First-principles data

Calculations on YNi2Zn3 (P6/mmm) with r²SCAN yield a shear modulus G of 42 GPa and an elastic modulus of 112 GPa. With r²SCAN, we obtain for the BaNi₅Ga₃(010) surface (Pmma) (non-spin-polarized) a surface energy per unit area of 0.84 J/m². Calculations on SrRhAsF (P4/nmm) with r²SCAN yield an incompressibility of 76 GPa. Calculations on tin arsenide (Pbam) with r2SCANh yield a formation energy of -0.07 eV per atom. With HSEsol, we obtain for Y₈(CN₂)₃N₆ (P3̄1m) a magnetization M of 0.00 μ_B/atom. With r2SCAN+rVV10, we obtain for Sb3AsS4Br4 (P1) an average volume per atom of 26.6 A^3/atom. Calculations on CuHgBeAlTe₄ (I4̄) with HSE yield a theoretical band gap Eg of 1.82 eV. Calculations on KNaMnAs2O6 (P21) with r2SCAN+U yield a magnetization M of 0.00 μ_B/atom. Calculations on orthorhombic copper germanium selenide with HSE yield a theoretical direct band gap of 0.09 eV and a theoretical Eg^SOC of 0.07 eV. In experiments on it, the band gap is 0.78 eV (direct) and the band gap is 0.8 eV (thermal gap). Calculations on ScTiNiSi₂ (C2/m) with r²SCAN yield a density of 4.63 g/cc, a decomposition energy ΔEd (compound minus competing phases) of 30 meV/atom, a cohesive energy (E_coh) of 5.38 eV per atom and a Fermi-level density of states of 0.45 per eV per atom. With r2SCAN+rVV10, we obtain for Si₄B₂O₁₁ (P1̄) an average volume per atom of 15.0 A^3/atom. Calculations on ScSbS₃ (Pnma) with r²SCAN yield a density of 3.69 g/cc, a decomposition energy ΔEd (compound minus competing phases) of 0 meV/atom and a cohesive energy (E_coh) of 4.32 eV per atom. Calculations on tungstenite (tungsten disulphide) (P6₃/mmc) with HSE yield a theoretical direct band gap of 2.24 eV and a theoretical Eg^SOC of 1.52 eV. In the lab, WS2 (P63/mmc) shows a smallest direct gap of 1.97 eV (spectroscopic ellipsometry) and a band gap of 1.35 eV (indirect, bulk). With r2SCAN+rVV10, we obtain for the NiAsSe(100) surface (Pmn2₁) (non-spin-polarized) a surface energy per unit area of 0.89 J/m². With r²SCAN, we obtain for ZnScInSnO6 (R3) an incompressibility of 181 GPa. Calculations on Zr₂Ir₄ZnAl (I4/mmm) with r²SCAN yield a formation energy of -0.84 eV per atom. Calculations on Sr₂GeSiAs₄ (C2/c) with r²SCAN yield an average volume per atom of 26.2 A^3/atom. Calculations on the WTeSe(100) surface (Pnnm) with r2SCAN+rVV10 yield a surface energy per unit area of 0.19 J/m². Calculations on Ti₉Ni₂Ru₁₈B₈ (P4/mbm) with r²SCAN yield a formation energy of -0.57 eV per atom. With r²SCAN, we obtain for MgCoCrO₄ (P4₁22) an average volume per atom of 10.1 A^3/atom. With derived from HSE06, and from the study of doping limits (r2SCAN, against HSE06's band edges), we obtain for Li2Ag2Zn2GeSiO8 (P21) a separation of the n-type and p-type Fermi-level pinning energies of 0.92 eV. Calculations on LiBeNbO₃ (P3m1) with r²SCAN yield an average volume per atom of 8.8 A^3/atom. With a photodiode's simulation (drift-diffusion, with HSE06's gap and AMSET on r2SCAN's bands), we obtain for Ga2AlN3 (Cmc21) (wavelength: 266, thickness: 1000, diameter: 30, bias: 2, gap: HSE06, bands: semilocal) a photodiode f_3dB of 42.15 GHz, a photodiode quantum efficiency (QE) at 266 nm of 100 %, an efficiency-bandwidth product of 42.14 GHz and a saturation current density J_sat of 6519.2 A/cm². Calculations on Bi₁₀Cu₁₁Sb₂S₂₃ (Pm) with r²SCAN yield a shear modulus G of 21 GPa and an elastic modulus of 54 GPa. With r2SCAN+rVV10, we obtain for Mg₂Sn₂AsP₃ (C2) an incompressibility of 62 GPa. Calculations on Ag3CuAl4Ge4S16 (P-4) with HSE yield an average volume per atom of 22.4 A^3/atom. With r²SCAN, we obtain for Sc₇C₂O₆ (Fm3̄m) a shear modulus G of 130 GPa and an elastic modulus of 310 GPa. With r²SCAN, we obtain for NaLiSr₄Co₁₆Al₁₂Si₄ (P4mm) a density of 4.88 g/cc, a decomposition energy ΔEd (compound minus competing phases) of 26 meV/atom, a cohesive energy (E_coh) of 4.32 eV per atom and a Fermi-level density of states of 0.25 per eV per atom. Calculations on the (2-1-12) surface of Hf10Ga7 (P-31m) with r²SCAN yield a surface energy per unit area of 1.75 J/m². With r2SCAN+rVV10, we obtain for RbSnSb (P6₃mc) a shear modulus G of 15 GPa and an elastic modulus of 38 GPa. Calculations on MoTe (P63/m) with r²SCAN yield a density of 4.24 g/cc, a decomposition energy ΔEd (compound minus competing phases) of 14 meV/atom and a cohesive energy (E_coh) of 4.21 eV per atom. With LDA, we obtain for Mg₆ScHf₅N₁₂ (P2/m) a shear modulus G of 136 GPa and an elastic modulus of 333 GPa.